First-principles data

Calculations on TaRhSn (F-43m) with PBEsol on HSE06 bands with spin–orbit coupling yield a one-third of the trace of the electron mobility tensor at room temperature of 372.6 cm²/Vs and a hole mobility μ_h at room temperature (averaged over directions) of 39.16 cm²/Vs.

Calculations on Ge2Si (I41/amd) (ε_biax = -1% in the (110) plane) with PBEsol on HSE06 bands with spin–orbit coupling (remark: doubtful) yield a one-third of the trace of the electron mobility tensor at room temperature of 1104 cm²/Vs, a mean mobility of electrons parallel to the strained plane at room temperature of 870.5 cm²/Vs, an electron mobility perpendicular to the strained plane at room temperature of 1571 cm²/Vs and a μ_h,⊥ (⊥ to strained plane, T = 300 K) of 3000 cm²/Vs.

Calculations on Ga2Te3 (Imm2) with PBEsol on HSE06 bands with spin–orbit coupling yield a one-third of the trace of the electron mobility tensor at room temperature of 242.2 cm²/Vs and a hole mobility μ_h at room temperature (averaged over directions) of 43.10 cm²/Vs. Measurements on Ga2Te3 (ZnS type, F-43m) find an electron mobility of 50 cm²/(V s). Measurements on Ga2Te3 (α, cubic, F-43m) find a hole mobility of 26 cm²/(V s).

Calculations on ScGaAlN3 (P3m1) (ε_biax = -0.75% in the (0001) plane) with PBEsol on HSE06 bands with spin–orbit coupling yield a one-third of the trace of the electron mobility tensor at room temperature of 239.5 cm²/Vs, a mean mobility of electrons parallel to the strained plane at room temperature of 246.0 cm²/Vs, an electron mobility perpendicular to the strained plane at room temperature of 226.5 cm²/Vs, a hole mobility μ_h at room temperature (averaged over directions) of 104.6 cm²/Vs, a 300 K average hole mobility in the plane of the applied strain of 38.94 cm²/Vs and a μ_h,⊥ (⊥ to strained plane, T = 300 K) of 235.9 cm²/Vs.

Calculations on ordered AlP0.5Sb0.5 (P3m1) (ε_biax = +3% in the (0001) plane) with PBEsol on HSE06 bands with spin–orbit coupling yield a one-third of the trace of the electron mobility tensor at room temperature of 1511 cm²/Vs, a mean mobility of electrons parallel to the strained plane at room temperature of 1612 cm²/Vs, an electron mobility perpendicular to the strained plane at room temperature of 1308 cm²/Vs, a hole mobility μ_h at room temperature (averaged over directions) of 475.2 cm²/Vs, a 300 K average hole mobility in the plane of the applied strain of 642.9 cm²/Vs and a μ_h,⊥ (⊥ to strained plane, T = 300 K) of 139.7 cm²/Vs.

Calculations on AlBN2 (R3m) (uniaxially strained by +1.6% along [0001]) with PBEsol on HSE06 bands with spin–orbit coupling yield a one-third of the trace of the electron mobility tensor at room temperature of 261.3 cm²/Vs, an electron mobility parallel to the applied stress at room temperature of 357.1 cm²/Vs, an average electron mobility perpendicular to the stress at room temperature of 213.4 cm²/Vs, a hole mobility μ_h at room temperature (averaged over directions) of 40.26 cm²/Vs, a longitudinal hole mobility μ_h (along the stress, T = 300 K) of 10.96 cm²/Vs and an average μ_h normal to the stress axis at room temperature of 54.91 cm²/Vs.

Calculations on Be3ZnO4 (I-42m) with PBEsol on HSE06 bands with spin–orbit coupling yield a one-third of the trace of the electron mobility tensor at room temperature of 267.7 cm²/Vs, an electron mobility (⊥ c, 300 K) of 272.0 cm²/Vs and a c-axis electron mobility μ_n (300 K) of 259.2 cm²/Vs.

Calculations on Ga2AlP3 (P3m1) (ε_biax = -1% in the (0001) plane) with PBEsol on HSE06 bands with spin–orbit coupling yield a one-third of the trace of the electron mobility tensor at room temperature of 333.4 cm²/Vs, a mean mobility of electrons parallel to the strained plane at room temperature of 296.4 cm²/Vs, an electron mobility perpendicular to the strained plane at room temperature of 407.4 cm²/Vs, a hole mobility μ_h at room temperature (averaged over directions) of 249.3 cm²/Vs, a 300 K average hole mobility in the plane of the applied strain of 326.5 cm²/Vs and a μ_h,⊥ (⊥ to strained plane, T = 300 K) of 95.01 cm²/Vs.

With PBEsol on HSE06 bands with spin–orbit coupling, we obtain for KBa2SbO (P4/mmm) a one-third of the trace of the electron mobility tensor at room temperature of 128.1 cm²/Vs, an electron mobility (⊥ c, 300 K) of 73.86 cm²/Vs, a c-axis electron mobility μ_n (300 K) of 236.5 cm²/Vs, a hole mobility μ_h at room temperature (averaged over directions) of 123.7 cm²/Vs, a μ_h (⊥ c, 300 K) of 81.24 cm²/Vs and a hole drift mobility μ_p (∥ c, T = 300 K) of 208.6 cm²/Vs.

Calculations on GaAlB2N4 (Pm) (ε_biax = -1.5% in the (010) plane) with PBEsol on HSE06 bands with spin–orbit coupling yield a one-third of the trace of the electron mobility tensor at room temperature of 173.5 cm²/Vs, a mean mobility of electrons parallel to the strained plane at room temperature of 121.7 cm²/Vs, an electron mobility perpendicular to the strained plane at room temperature of 277.1 cm²/Vs, a hole mobility μ_h at room temperature (averaged over directions) of 95.97 cm²/Vs, a 300 K average hole mobility in the plane of the applied strain of 40.61 cm²/Vs and a μ_h,⊥ (⊥ to strained plane, T = 300 K) of 206.7 cm²/Vs.

With PBEsol on HSE06 bands with spin–orbit coupling, we obtain for GaAlSeS (P3m1) (ε_biax = -1% in the (0001) plane) a one-third of the trace of the electron mobility tensor at room temperature of 57.49 cm²/Vs, a mean mobility of electrons parallel to the strained plane at room temperature of 55.79 cm²/Vs, an electron mobility perpendicular to the strained plane at room temperature of 60.89 cm²/Vs, a hole mobility μ_h at room temperature (averaged over directions) of 46.27 cm²/Vs, a 300 K average hole mobility in the plane of the applied strain of 11.72 cm²/Vs and a μ_h,⊥ (⊥ to strained plane, T = 300 K) of 115.4 cm²/Vs.

With PBEsol on HSE06 bands with spin–orbit coupling, we obtain for Hf2N2S (P-3m1) (external pressure of 2 GPa) a one-third of the trace of the electron mobility tensor at room temperature of 160.3 cm²/Vs, an electron mobility (⊥ c, 300 K) of 187.6 cm²/Vs, a c-axis electron mobility μ_n (300 K) of 105.8 cm²/Vs, a hole mobility μ_h at room temperature (averaged over directions) of 174.0 cm²/Vs, a μ_h (⊥ c, 300 K) of 151.7 cm²/Vs and a hole drift mobility μ_p (∥ c, T = 300 K) of 218.5 cm²/Vs.

With PBEsol on HSE06 bands with spin–orbit coupling, we obtain for wurtzite ZnTe (P63mc) (uniaxially strained by +4.5% along [0001]) a one-third of the trace of the electron mobility tensor at room temperature of 1054 cm²/Vs, an electron mobility parallel to the applied stress at room temperature of 1227 cm²/Vs, an average electron mobility perpendicular to the stress at room temperature of 967.9 cm²/Vs, a hole mobility μ_h at room temperature (averaged over directions) of 202.5 cm²/Vs, a longitudinal hole mobility μ_h (along the stress, T = 300 K) of 80.40 cm²/Vs and an average μ_h normal to the stress axis at room temperature of 263.5 cm²/Vs. Measurements on ZnTe (phase not stated) find an electron mobility of 340 cm²/(V s) (single crystal, n-type, strongly illuminated). Measurements on unstrained ZnTe (zinc blende, F-43m) find a hole mobility of 100 cm²/(V s) (approximate).

Calculations on MgZrN2 (I41/amd) with PBEsol on HSE06 bands with spin–orbit coupling yield a one-third of the trace of the electron mobility tensor at room temperature of 486.9 cm²/Vs, an electron mobility (⊥ c, 300 K) of 662.8 cm²/Vs, a c-axis electron mobility μ_n (300 K) of 134.9 cm²/Vs, a mean mobility of electrons parallel to the strained plane at room temperature of 662.8 cm²/Vs, an electron mobility perpendicular to the strained plane at room temperature of 134.9 cm²/Vs and a hole mobility μ_h at room temperature (averaged over directions) of 154.4 cm²/Vs.

With PBEsol on HSE06 bands with spin–orbit coupling, we obtain for CsSnSb (P3m1) a one-third of the trace of the electron mobility tensor at room temperature of 1025 cm²/Vs, an electron mobility (⊥ c, 300 K) of 1115 cm²/Vs and a c-axis electron mobility μ_n (300 K) of 843.4 cm²/Vs.

Calculations on Ca2Si (Fm-3m) (uniaxially strained by +4.5% along [001]) with PBEsol on HSE06 bands with spin–orbit coupling yield a one-third of the trace of the electron mobility tensor at room temperature of 182.3 cm²/Vs, an electron mobility parallel to the applied stress at room temperature of 141.6 cm²/Vs and an average electron mobility perpendicular to the stress at room temperature of 202.7 cm²/Vs.

With PBEsol on HSE06 bands with spin–orbit coupling, we obtain for ordered Mg0.5Cd0.5S (P3m1) (uniaxially strained by -2% along [1-100]) a one-third of the trace of the electron mobility tensor at room temperature of 265.6 cm²/Vs, an electron mobility parallel to the applied stress at room temperature of 268.1 cm²/Vs, an average electron mobility perpendicular to the stress at room temperature of 264.3 cm²/Vs, a hole mobility μ_h at room temperature (averaged over directions) of 23.69 cm²/Vs, a longitudinal hole mobility μ_h (along the stress, T = 300 K) of 46.49 cm²/Vs and an average μ_h normal to the stress axis at room temperature of 12.29 cm²/Vs.

With PBEsol on HSE06 bands with spin–orbit coupling, we obtain for KIrS2 (P-3m1) a one-third of the trace of the electron mobility tensor at room temperature of 102.3 cm²/Vs, an electron mobility (⊥ c, 300 K) of 127.4 cm²/Vs, a c-axis electron mobility μ_n (300 K) of 52.07 cm²/Vs, a hole mobility μ_h at room temperature (averaged over directions) of 22.43 cm²/Vs, a μ_h (⊥ c, 300 K) of 26.43 cm²/Vs and a hole drift mobility μ_p (∥ c, T = 300 K) of 14.44 cm²/Vs.

Calculations on ordered Sc0.5In0.5N (R3m) (uniaxially strained by +0.75% along [0001]) with PBEsol on HSE06 bands with spin–orbit coupling yield a one-third of the trace of the electron mobility tensor at room temperature of 918.4 cm²/Vs, an electron mobility parallel to the applied stress at room temperature of 719.1 cm²/Vs, an average electron mobility perpendicular to the stress at room temperature of 1018 cm²/Vs, a hole mobility μ_h at room temperature (averaged over directions) of 27.45 cm²/Vs, a longitudinal hole mobility μ_h (along the stress, T = 300 K) of 4.861 cm²/Vs and an average μ_h normal to the stress axis at room temperature of 38.74 cm²/Vs.

Calculations on MgScNO (P4/mmm) (uniaxially strained by -2.4% along [001]) with PBEsol on HSE06 bands with spin–orbit coupling yield a one-third of the trace of the electron mobility tensor at room temperature of 415.6 cm²/Vs and an average electron mobility perpendicular to the stress at room temperature of 596.5 cm²/Vs.

Calculations on Al3PSb2 (I-4m2) (-3% biaxial strain in the (001) plane) with PBEsol on HSE06 bands with spin–orbit coupling yield a one-third of the trace of the electron mobility tensor at room temperature of 317.6 cm²/Vs, a mean mobility of electrons parallel to the strained plane at room temperature of 281.0 cm²/Vs, an electron mobility perpendicular to the strained plane at room temperature of 390.7 cm²/Vs, a hole mobility μ_h at room temperature (averaged over directions) of 1175 cm²/Vs, a 300 K average hole mobility in the plane of the applied strain of 1392 cm²/Vs and a μ_h,⊥ (⊥ to strained plane, T = 300 K) of 742.1 cm²/Vs.

Calculations on MgCdZnO3 (P3m1) (uniaxially strained by +1.5% along [1-100]) with PBEsol on HSE06 bands with spin–orbit coupling yield a one-third of the trace of the electron mobility tensor at room temperature of 206.4 cm²/Vs, an electron mobility parallel to the applied stress at room temperature of 187.8 cm²/Vs and an average electron mobility perpendicular to the stress at room temperature of 215.8 cm²/Vs.

Calculations on B3 AlSb (ε_biax = +2% in the (111) plane) with PBEsol on HSE06 bands with spin–orbit coupling yield a one-third of the trace of the electron mobility tensor at room temperature of 1200 cm²/Vs, a mean mobility of electrons parallel to the strained plane at room temperature of 1699 cm²/Vs, an electron mobility perpendicular to the strained plane at room temperature of 202.1 cm²/Vs, a hole mobility μ_h at room temperature (averaged over directions) of 938.7 cm²/Vs, a 300 K average hole mobility in the plane of the applied strain of 500.4 cm²/Vs and a μ_h,⊥ (⊥ to strained plane, T = 300 K) of 1815 cm²/Vs. Experimentally, unstrained AlSb (F-43m) has a hole mobility of 505 cm²/(V s) (295 K, Hall mobility). Experimentally, unstrained AlSb (ZnS type, F-43m) has an electron mobility of 200 cm²/(V s).

With PBEsol on HSE06 bands with spin–orbit coupling, we obtain for SiC (P42/mnm) a one-third of the trace of the electron mobility tensor at room temperature of 1577 cm²/Vs and an electron mobility (⊥ c, 300 K) of 1756 cm²/Vs. Experimentally, SiC (4H, P63mc) has an electron mobility of 1000 cm²/(V s) (in the basal plane, 298 K, low doping). Experimentally, SiC (6H, P63mc) has an electron mobility of 400 cm²/(V s) (300 K, drift mobility, purest material).